Simulation summary

SevenNet-0+D3(BJ) (machine-learned potential) predicts that triclinic Cd₄ZnHgS₆ (cadmium zinc mercury sulfide) (#1) has a compression modulus of 60 GPa.
LDA predicts that tetragonal N (nitrogen) (#136) (pressure: 2 GPa) has a calculated minimum vertical band gap of 6.477 eV. In the lab, N2 (Pa-3) shows an optical gap of 8.5 eV (film, 6 K, VUV absorption).
MS-PBEl predicts that cubic Ti-Ir-Co-Cu compound TiIrCoCu (#216) has a density of electronic states g(E) within roughly 0.2 eV on either side of the Fermi level of 0.911 states/eV per atom, a mean magnitude of the group velocity on the Fermi surface of 2.164 10⁵ m/s and a maximum spin magnetic moment on a single atom of 1.330 Bohr magnetons.
HSE06@PBE gives Ga4Se3S (P3m1) a calculated electronic band gap of 1.84 eV.
MACE-MPA-0 (machine-learned potential) gives γ-Si3N4 (Fd-3m) (+3% biaxial strain in the (111) plane) an average volume per atom of 9.0 Å³/atom. Measurements on unstrained Si3N4 (P63/m) find a volume of 10.39 Å³/atom (150 K, diffraction).
SevenNet-0 (machine-learned potential) predicts that orthorhombic Fe-Pt-Ni compound Fe₆Pt₅Ni (#71) (ε_biax = -1% in the (100) plane) has an energy relative to the unstrained structure of 1.397 meV per atom and an avg. in-plane stress (+ = tension) of -1.699 GPa.
HSE06 predicts that monoclinic MgHg₂S₃ (magnesium mercury sulfide) (#9) (uniaxial [010] strain of +2.4%) has a calculated electronic band gap of 1.57 eV.
r²SCAN gives trigonal Hg₃Zn₃Se₄Te₂ (#156) (ε_biax = +3% in the (0001) plane) a strain component in the direction normal to (0001) of -2.183 %.
HSE06 gives Ta5Co4Mo (P4/mmm) a lowest ω_opt(Γ) (< 0 if imaginary) of 32.91 cm^-1.
PBEsol gives tetragonal BaCd₄GeSi₂ (#123) a compression modulus of 59 GPa.
MACE-MPA-0 (machine-learned potential) predicts that monoclinic MnIrO₄ (manganese iridium oxide) (#10) (remark: doubtful: it includes the strain energy of another functional's geometry) has an E − E(P21) of -1.11 meV per atom.
r²SCAN gives trigonal Ga₂AlAs₂P (#156) an electron effective mass m* of 0.16 m_e.
SevenNet-0 (machine-learned potential) gives Co3Pt2PdNi2 (Pmmm) a formation energy from the elements of -0.04 eV/atom.
MS2 predicts that NbNi2Cu3Al2 (P3m1) has a calculated electronic band gap of 0.00 eV.
HSE06 gives rhombohedral SrLa₂SnO₆ (strontium lanthanum tin oxide) (#148) an average volume per atom of 15.7 Å³/atom.
PBEsol gives Nb2Se (C2/m) a density of electronic states g(E) within roughly 0.4 eV on either side of the Fermi level of 0.601 states/eV per atom.
PET-OMat-S (machine-learned potential) gives In7GaP2As6 (Pmm2) (-1% biaxial strain in the (001) plane) an average volume per atom of 27.8 Å³/atom.
PET-OMAD-S (machine-learned potential) predicts that MgCd2Hg2S5 (C2/m) has a formation energy from the elements of -0.52 eV/atom.
LDA predicts that tetragonal La-Co-Sn compound LaCoSn (#129) has an orbital magnetic moment of the most magnetic element of 0.051 Bohr magnetons and a VRH Poisson's ratio of 0.374.
MEAM (force field) gives rock-salt niobium monocarbide (#225) (ε_biax = -1.6% in the (110) plane) an average volume per atom of 11.6 Å³/atom. In experiments on unstrained NbC (Fm-3m), the volume is 11.16 Å³/atom (diffraction).
HSE06 gives hexagonal Sr-Pt-In-Sn compound Sr₃PtIn₃Sn₂ (#189) (uniaxial [0001] strain of +1%) a calculated electronic band gap of 0.00 eV.
PET-OMat-S (machine-learned potential) predicts that tetragonal Ni-In compound NiIn₄ (#88) has an average volume per atom of 23.3 Å³/atom.
HSE06 gives orthorhombic FePSe (#71) (with the lattice vectors of TiPSe) a calculated electronic band gap of 0.00 eV.
r2SCAN+D4 predicts that C14H12O8S4 (P-1) (+1% uniaxial strain along [001], other dimensions held) has a hole eff. mass (directional harmonic avg.) of 2.256 m_e.
rVV10 gives triclinic C₁₄H₁₄N₄O₆ (#2) (remark: doubtful: the cell isn't fully relaxed) an average volume per atom of 8.8 Å³/atom. When it is measured, the volume is 9.58 Å³/atom (150 K, diffraction).
HSE12 gives tetragonal Ti-Co-Ag compound Ti₄CoAg₃ (#123) a calculated electronic band gap of 0.00 eV.
SevenNet-0 (machine-learned potential) predicts that SrBa2As2 (P-3m1) has a lowest ω_opt(Γ) (< 0 if imaginary) of 50.96 cm^-1.
MACE-MPA-0 (machine-learned potential) gives rhombohedral KGdTe₂ (potassium gadolinium telluride) (#166) a formation energy from the elements of -1.45 eV/atom.
HSE06 gives orthorhombic MoPO₄ (#63) (pressure: 15 GPa) (remark: not the ground state) a calculated electronic band gap of 2.45 eV.
PET-OMat-S (machine-learned potential) gives FeTi2Ga2 (P4/mbm) an average volume per atom of 15.0 Å³/atom.
HSE06 gives tetragonal W-Ir-Ni compound W₃Ir₂Ni (#123) a second-order elastic constant C33 of 526.8 GPa, a second-order elastic constant C44 of 215.1 GPa, a VRH Poisson's ratio of 0.274, a longitudinal acoustic velocity (polycrystalline average) of 5.459 km/s, a polycrystalline shear wave velocity of 3.046 km/s and a ΘD (elastic) of 417.0 K.
HSE06 gives TaNb9 (P4/mmm) (+2% biaxial strain in the (001) plane) a calculated electronic band gap of 0.00 eV.